Computed values

Within PET-OMat-S (machine-learned potential), Mg6 Sb1 Sn1 in No. 38 is found to have an average volume per atom of 23.6 Å³/atom.
Within GGA-PBE, In9 La2 Sc1 in No. 164 (remark: doubtful: it includes the strain energy of another functional's geometry) is found to have an enthalpy of formation of -0.40 eV atom⁻¹.
Within GGA-PBE, Mo1 Ti1 in No. 65 (-2.4% uniaxial strain along [010]) is found to have a maximum distance from Mo to its first-shell neighbors of 3.201 Å and an average Poisson strain of 0.931 %.
Within LDA, S2 Se2 Te1 Zn5 in No. 119 is found to have a lowest ω<sub>opt</sub>(Γ) (< 0 if imaginary) of 51.39 1/cm.
WMo6 in Fmmm (-3% biaxial strain in the (010) plane) was studied in GGA-PBEsol, where its calculated E<sub>g</sub> equals 0.00 eV.
Within HSE06@PBE, Ba1 Hf1 O6 Pb1 Zr1 in No. 47 is found to have a calculated E<sub>g</sub> of 4.63 eV.
Within PET-OMAD-S (machine-learned potential), brookite TiO<sub>2</sub> (-2% uniaxial strain along [001]) is found to have an average volume per atom of 10.6 Å³/atom. In experiments on unstrained TiO2 (Pbca), the volume is 10.72 Å³/atom (diffraction).
Within PET-OMAD-S+D3(BJ) (machine-learned potential), Bi2 O3 in No. 227 (-0.5% biaxial strain in the (111) plane) is found to have an average volume per atom of 16.3 Å³/atom. When unstrained Bi2 O3 (P-421c) is measured, the volume is 16.88 Å³/atom (diffraction).